We ran DFT (PBEsol) on Y3Au2Zn3 in Cmcm and found that its θD from the mean sound velocity is 196.5 K.

We ran SevenNet-0 (machine-learned potential) on rhombohedral Sc₄RhAu₂Ag in R3̄m and found that its formation enthalpy is -0.75 eV/atom.

In the lab, MgCu2O3 (Pmmn) shows a = 4, b = 9.35, c = 3.19 Å (diffraction, on the paper's own axes). When MgCu2O3 in Pmmn is calculated with r2SCAN meta-GGA, the lattice parameter along the a axis is 4.017 angstrom, the b-axis lattice constant is 9.358 angstrom and the length of lattice vector c is 3.180 angstrom.

When orthorhombic CsRbTlCl₅ in Imm2 is calculated with optB88-vdW (remark: doubtful: it includes the strain energy of another functional's geometry), the alloy formation enthalpy from the I4mm parent compounds Cs₂TlCl₅ and Rb₂TlCl₅ is 3.054 meV per atom.